| Compound | Symmetry | System | Method | Remark | Result | experiment |
|---|---|---|---|---|---|---|
| ordered CuZn0.5Cd0.5GaS3 | P1 | -1.2% equibiaxial strain in (001) | r²SCAN+D3(BJ) | - | hole mass (harmonic mean over directions) 0.511 m_e; energy relative to the unstrained cell 2.817 meV/atom; mean in-plane stress, positive in tension -1.951 GPa | - |
| CrRbS2O8 | P-3 | sheared by +3.6% between the [0001] and [1-100] axes | PBEsol | doubtful | hole mass (harmonic mean over directions) 7.587 m_e | - |
| TaLuSe4 | P2/c | sheared by +1.8% between the [001] and [010] axes | r2SCAN | - | hole mass (harmonic mean over directions) 0.344 m_e; energy relative to the unstrained cell 0.595 meV/atom; shear stress 0.443 GPa | - |
| CSe2 (carbon diselenide) | R-3m | - | rVV10 | - | hole mass (harmonic mean over directions) 0.638 m_e; elastic constant C11 12.83 GPa; elastic constant C12 9.52 GPa; elastic constant C13 1.50 GPa; elastic constant C33 34.65 GPa | - |
| LuHI2 | P6_3/mmc | - | vdW-DF | - | hole mass (harmonic mean over directions) 1.132 m_e | - |
| Mg2PbSe2Te | Immm | - | mTASK | - | hole mass (harmonic mean over directions) 0.155 m_e | - |
| Cs2MnBr4 | I4/mmm | - | LDA | not the ground state | hole mass (harmonic mean over directions) 0.513 m_e; largest spin moment on one atom 4.294 μB | - |
| MnCsSb | P4/nmm | - | vdW-DF2 | - | hole mass (harmonic mean over directions) 0.855 m_e; largest spin moment on one atom 3.625 μB; magnetocrystalline anisotropy (positive for an easy axis) 0.175 meV/atom; magnetocrystalline anisotropy per volume (positive for an easy axis) 0.883 MJ/m³; orbital moment of the most magnetic element 0.056 μB | ordered moment 4.31 μB (powder, for Mn, 10 K, neutron diffraction) |
| C5FeSe5 | C2/c | - | rVV10 | - | hole mass (harmonic mean over directions) 1.119 m_e | - |
| ordered Mg0.4Cd0.6S0.6Se0.4 | R3m | - | SOGGA | - | hole mass (harmonic mean over directions) 0.342 m_e | - |
| ZnPbTe2 | R3m | +1% equibiaxial strain in (0001) | r²SCAN+D3(BJ) | - | hole mass (harmonic mean over directions) 0.409 m_e; energy relative to the unstrained cell 1.452 meV/atom; mean in-plane stress, positive in tension 0.660 GPa | - |
| C6H4ClNO | P2_1 | - | rVV10 | doubtful | hole mass (harmonic mean over directions) 2.245 m_e | - |
| GaBiSO6 | P312 | - | r2SCAN | - | hole mass (harmonic mean over directions) 0.615 m_e; shear modulus (Hill average) 76.48 GPa; Young's modulus (Hill average) 199.9 GPa; elastic constant C11 322.4 GPa; elastic constant C12 155.5 GPa; elastic constant C13 100.3 GPa | - |
| α-plumbous oxide | - | [100] axis strained uniaxially by +1% | rVV10 | doubtful | hole mass (harmonic mean over directions) 2.361 m_e | - |
| HfZr3SnO10 | R3m | - | PBEsol | - | hole mass (harmonic mean over directions) 0.865 m_e | - |
| PbSrPBr | R3m | +1.5% uniaxial strain along [1-100], other dimensions held | vdW-DF-cx | - | hole mass (harmonic mean over directions) 0.758 m_e | - |